Calculations on Fe2PdMn in P3m1 with PET-OMat-S (machine-learned potential) (remark: not the ground state) yield an E_f of 0.10 eV per atom.
Calculations on rhombohedral In5PAs2Sb2 in #160 ((0001)-plane biaxial strain: +2%) with GGA-PBE yield a strain energy Es of 6.867 meV atom⁻¹ and an average in-plane stress (σxx + σyy)/2 (tensile > 0) of 1.695 GPa.
Calculations on monoclinic WMoGe2Si2 in #8 (ε_biax = +2% in the (001) plane, all other strains zero) with PET-OMat-S (machine-learned potential) yield a strain energy Es of 16.09 meV atom⁻¹ and an average in-plane stress (σxx + σyy)/2 (tensile > 0) of 8.420 GPa.
Calculations on trigonal KPtS6I in #149 ((10-10)-plane biaxial strain: -1.5%) with GGA-PBEsol yield a c lattice constant of 7.285 Å, a density of 3.868 g/cm3, an average nearest-neighbor distance of 2.447 Å, a shortest Pt–X distance (X in the first shell) of 2.340 Å, a longest Pt–X distance (X = first-shell neighbor) of 2.347 Å and an out-of-plane strain normal to (10-10) of 1.285 %.
With GGA-PBE, we obtain for monoclinic RhSi in #14 ((100)-plane biaxial strain: -0.5%) a longest Si–X distance (X = first-shell neighbor) of 2.813 Å and an out-of-plane strain normal to (100) of 0.413 %.
With GGA-PBEsol, we obtain for rhombohedral WCo3GeSi3 in #146 a N(E) within ~0.2 eV of EF of 0.731 states/eV per atom.
Measurements on AlPO4 (P3121) find a volume of 12.89 Å³/atom (diffraction). With r2SCAN+D3(BJ), we obtain for tetragonal AlPO4 in #121 an average volume per atom of 11.7 Å^3/atom.
With GGA-PBEsol, we obtain for monoclinic Ge2HfN4 in #6 ((010)-plane biaxial strain: +3%) an average volume per atom of 14.4 Å^3/atom.
Calculations on tetragonal Pb2ZrTiO6 in #99 ((001)-plane biaxial strain: +1.2%) with r2SCAN+rVV10 yield a strain energy Es of 2.376 meV atom⁻¹ and an average in-plane stress (σxx + σyy)/2 (tensile > 0) of 2.389 GPa.
With BLYP, we obtain for BaSrZr2O6 in Amm2 an average volume per atom of 15.4 Å^3/atom.
Calculations on MoCd6 in Fm-3m with GGA-PBEsol yield an average volume per atom of 20.9 Å^3/atom.
Calculations on tetragonal La3Si2N3O4 in #119 with r2SCAN+D3(BJ) yield a hole effective mass mh* harmonically averaged over directions of 1.061 m_0.